MACE-MPA-0 (machine-learned potential) predicts that MgSnN2 in R3m (remark: without LO-TO splitting) has a highest phonon wavenumber at q = 0 (without LO–TO splitting) of 633 1/cm.
RPBE gives AgHF2 in R-3m (remark: without LO-TO splitting) a highest phonon wavenumber at q = 0 (without LO–TO splitting) of 1504 1/cm.
PBEsol predicts that hexagonal CdTe has a calculated Eg (direct) of 0.684 eV. When CdTe (P63mc) is measured, the band gap is 1.47 eV (film, UV-Vis absorption).
PBEsol gives Ba2TiRuO6 in P4/mmm (-1% equibiaxial strain in (001)) a mean atomic volume of 12.4 Å^3/atom.
SevenNet-l3i5 (machine-learned potential) predicts that ordered Mg0.5Zn0.5Ga2O4 in F-43m (cell parameters taken from MgZnAl4O8) has an aggregate compressional wave velocity VP of 7.641 km/s, a transverse elastic wave velocity in the polycrystal of 3.389 km/s and an elastic-constant Debye temperature TD of 532.8 K.
rigid-ion Morse (force field) predicts that MgZr2O5 in Cmcm (-0.75% equibiaxial strain in (001)) has an E_strain of 2.023 meV atom⁻¹ and a mean in-plane stress σ∥ (positive = tensile) of -3.171 GPa.
SevenNet-l3i5 (machine-learned potential) predicts that Mg2Co in P6_222 has a mean atomic volume of 17.1 Å^3/atom.
PBE predicts that ordered Sn0.5Si0.5O2 in C2 ([001] axis strained uniaxially by +2%) (remark: doubtful) has a harmonic average of the effective mass of holes over crystal directions of 6.223 mₑ.